Simulation summary

At the HSE06 level, MgHgZn2TeSe3 [Cc] shows a ΔE_f of -0.79 eV per atom. According to HSE06, Ca3Ni7SiGe [R3m] has a density of states within about 0.4 eV of the Fermi energy of 0.361 states/eV per atom. At the LDA level, C26H8Cl2F14N2O4 [P-1] (remark: doubtful) shows an electron band mass of 2.34 mₑ. At the PBEsol level, PbFeBa2O6 [Fm-3m] (at 12 GPa) (remark: not the ground state) shows a magnetic moment of 0.35 Bohr magnetons per atom. According to LDA, GaBiSeO6 [P312] has an electron band mass of 0.76 mₑ. At the PBEsol level, Sn4V [I-42m] (-1% uniaxial strain along [100]) shows a magnetic moment of 0.00 Bohr magnetons per atom. According to PET-OMat-S+D3(BJ) (machine-learned potential), Zn2HgBeSe4 [R3m] (+2% uniaxial strain along [0001]) has a volume per atom of 22.8 Å³/atom. According to mBEEF, BaVS3 [Pm-3m] (remark: doubtful) has a largest atomic spin magnetic moment of 1.423 μ_B. According to r2SCAN, Cd2PbSeTe2 [Cm] has a cell length a of 15.44 angstrom, a unit-cell parameter b of 4.541 angstrom, a c-axis lattice parameter of 6.646 angstrom, a mass per unit volume of 5.825 g/cm^3, a mean nearest-neighbour distance of 2.786 angstrom and an angle between the a and c axes of the conventional cell of 110.4 degrees. According to PET-OMat-S (machine-learned potential), MgNa2SnS4 [I-4] (remark: doubtful: it relaxed to a cell whose proportions differ from the given one's by over 8%) has a bulk modulus of 28 GPa. At the WC level, Mo2Ti2C3N [R-3m] (remark: doubtful: it includes the strain energy of another functional's geometry) shows a ΔE_f of -0.83 eV per atom. According to r2SCAN-L, CuAg4Ba2Ge3 [P-4m2] has a reflectivity R(λ = 589 nm) of 55.13 %, an optical constant n at 589 nm of 1.964, a k (589 nm) of 2.953, an optical constant n at 193 nm of 1.125 and a k (193 nm) of 1.697. According to rev-vdW-DF2, Sn4O4TeS3 [I4mm] has a volume per atom of 17.1 Å³/atom. According to PBEsol, gallium ferrite [P63/mmc] (spins 90° spiral) has a mean nearest-neighbour distance of 1.950 angstrom. According to SOGGA, Cu2CdGeS2Te2 [Fmm2] (-0.75% uniaxial strain along [001]) has a volume per atom of 23.0 Å³/atom. According to LDA, MoPt3 [Pm-3m] (-1.5% biaxial strain in the (001) plane) has a magnetic moment of 0.00 Bohr magnetons per atom. At the PBEsol level, GaIn2Zn2Ge [P-1] (P-1 order with 33% unlike pairs) shows a volume per atom of 19.5 Å³/atom. At the vdW-DF level, AlB2N3 [C2/m] (at 1.5 GPa) shows a calculated lowest direct band-gap energy E_dir of 3.376 eV. Experimentally, C9H8BrNO (P-1) at ambient pressure has a volume of 10.67 Å³/atom (298 K, diffraction). According to MACE-MPA-0+D3(BJ) (machine-learned potential), C9H8BrNO [P-1] (at 8 GPa) has a volume per atom of 8.3 Å³/atom. According to SevenNet-l3i5 (machine-learned potential), K2Na4I5Cl [C2/m] (remark: without LO-TO splitting) has a top zone-centre optical mode of 145 cm^-1. At the r2SCAN level, ZnIr3V2 [P4/mmm] shows a density of states within about 0.2 eV of the Fermi energy of 0.855 states/eV per atom. At the LAK level, BaSrMnSbO6 [F-43m] shows a magnetic moment of 0.40 Bohr magnetons per atom. According to B3LYP, carbon tetraiodide [I-42m] (-0.8% uniaxial strain along [110]) has a calculated VBM–CBM gap of 2.40 eV. At the rMS-RPBEl level, ZrLuN2 [P4/mmm] shows a density of states within about 0.2 eV of the Fermi energy of 0.217 states/eV per atom and a Fermi-surface average of v_F of 9.199 10⁵ m/s. According to PBEsol, Sn2PdCa [Cmcm] has a volume per atom of 24.2 Å³/atom. At the PBEsol level, niobium diarsenide [C2/m] (remark: doubtful: it includes the strain energy of another functional's geometry) shows a ΔE_f of -0.57 eV per atom. According to PBEsol, Ag4Ni [I4/mmm] has a density of states within about 0.2 eV of the Fermi energy of 0.507 states/eV per atom. At the rev-vdW-DF2 level, SnCdCu2Te4 [P1] (remark: doubtful: it includes the strain energy of another functional's geometry) shows an energy relative to the ordered I-42m structure of 37.44 meV per atom. At the r2SCAN level, Sc2KCl6 [P-31m] shows a volume per atom of 28.6 Å³/atom. According to HISS+SOC, LaNiAs2 [P4/nmm] (+1% biaxial strain in the (001) plane) has a volume per atom of 20.5 Å³/atom. At the r2SCAN50 level, AuNCO [Pm] shows an optical absorption threshold at 10 per micron of 3.923 eV, a reflectivity R(λ = 589 nm) of 16.29 %, an optical constant n at 589 nm of 2.354, a k (589 nm) of 0.000, an optical constant n at 193 nm of 2.560 and a k (193 nm) of 1.476. At the r2SCAN level, K3NiO2 [P42/mnm] (-3% biaxial strain in the (110) plane, other dimensions held) shows a spin polarization near E_F of -100 % and a largest atomic spin magnetic moment of 0.787 μ_B.